First-principles data

Q: What does GW (G₀W₀@PBE) give for wurtzite AlAs (space group P63mc)?
A: The calculated band gap is 2.3 eV.
Measurements on AlAs (zinc blende, F-43m) find a band gap of 2.1 eV (photoresponse of surface barrier contact).